According to PET-OMAD-S (machine-learned potential), Mg2Zn4S3Te3 in P3m1 has a cell volume per atom of 24.8 Å3/atom.
At the r2SCAN+rVV10 level, Ca4NSbTe in Cmcm, #63 shows a cell volume per atom of 25.7 Å3/atom.
According to SOGGA, Ge2MnSe4 in R-3m has a mean density of states in a window of roughly ±0.2 eV centred on EF of 0.423 states/eV per atom, a spin polarisation in the vicinity of the Fermi level of 46.59 % and a max. atomic spin moment ms of 3.483 μ_B.
At the rVV10 level, NbS8W3 in C2/m, #12 shows a formation energy of -0.75 eV atom⁻¹.
According to HLE17, As4Ga4InP in R3m, #160 (under an applied pressure of 2 GPa) has a calculated band gap Eg of 0.38 eV.
According to PET-OMAD-S (machine-learned potential), half-Heusler BiLiMg in F-43m, #216 has an incompressibility of 31 GPa.
At the HSE06 level, Ga in R-3m (at 3 GPa) shows a calculated band gap Eg of 0.00 eV. Experiment gives Ga (phase not stated) at ambient pressure a band gap of 0 eV (a metal, no gap).
According to HISS+SOC, BiCaS3 in C2/m, #12 has a calculated band gap Eg of 1.77 eV.
At the PET-OMAD-S (machine-learned potential) level, Mg2SnSiN4 in I-42m shows a lowest Γ-point phonon frequency excluding acoustic modes (imaginary reported as negative) of 205.8 cm-1, a mean κ_lat (T = 300 K) of 45.09 W/mK, a κL perpendicular to c at 300 K of 48.94 W/mK, a lattice thermal conductivity κL along c at 300 K of 37.38 W/mK and an orientation-averaged phonon thermal conductivity at 300 K for isotopically pure material of 50.26 W/mK.
According to PBEsol, ClH2LuSe2 in P2_1/m, #11 (remark: doubtful) has a mh* (harmonic average over directions) of 0.546 m_e.
According to r2SCAN, tetragonal zircon bismuth vanadium tetraoxide in I4_1/amd, #141 ((001) plane strained biaxially by -0.8%) (remark: without LO-TO splitting) has an ω_max(Γ) of 884 cm-1. As measured, unstrained BiVO4 (I41/amd) has a highest zone-centre phonon of 858 cm⁻¹ (Raman).
According to PBEsol, iridium(IV) oxide in P4_2/mnm, #136 has a formation energy of -0.88 eV atom⁻¹. When it is measured, the formation enthalpy is -243 kJ/mol (298 K, Barin thermochemical tables).
At the MGGAC level, RuGe2 in C2/m (remark: doubtful: the average over energy may be far from the value at the Fermi level itself, and can even change the other way) shows a mean density of states in a window of roughly ±0.2 eV centred on EF of 0.161 states/eV per atom.
According to r2SCAN, LaFe2Ge2 in I4/mmm (-0.8% uniaxial strain along [100]) (remark: without LO-TO splitting) has an ω_max(Γ) of 320 cm-1.
According to HSEsol, GeSi2 in I4_1/amd, #141 ((001) plane strained biaxially by +2.4%) has a calculated direct band gap of 0.596 eV.
According to PET-OMat-S (machine-learned potential), As2CaCr2 in P-3m1, #164 (remark: not the ground state) has a cell volume per atom of 21.5 Å3/atom.
At the HSE06 level, Ge3S5Se in Cm, #8 (+3% biaxial strain parallel to (001), zero out-of-plane strain) shows a calculated direct band gap of 1.072 eV.
According to r2SCAN+rVV10, Hf3S5Se3Ti in P3m1, #156 has a calculated band gap Eg of 0.19 eV.
According to PET-OMat-S+D3(BJ) (machine-learned potential), Rb4SeTe in R-3m (-3.6% biaxial strain in the (11-20) plane) has a strain energy per atom of 8.349 meV per atom and an average in-plane stress (tensile positive) of -0.838 GPa.
According to HSEsol+SOC, HfTiNi2Si8 in P2/m has a cell volume per atom of 14.6 Å3/atom.
At the MACE-MPA-0+D3(BJ) (machine-learned potential) level, AgBaBiS2Se in Pm, #6 shows a formation energy of -0.96 eV atom⁻¹.
At the r2SCAN+D3(BJ)+SOC level, N4WZn3 in I-42m, #121 shows a cell volume per atom of 12.0 Å3/atom.
At the r2SCAN level, N3Sc2Ti in P-3m1, #164 shows an ab-plane electron-phonon resistivity at 300 K of 19.76 μΩ cm, a phonon-limited electrical resistivity ρc at 300 K of 42.63 μΩ cm, a dimensionless electron–phonon coupling λel-ph of 0.387 and an electron mean free path (EMFP) at 300 K of 6.848 nm.
According to DSH, brownmillerite In2O5Sr2 (+0.8% [100] uniaxial strain) has a calculated band gap Eg of 3.57 eV.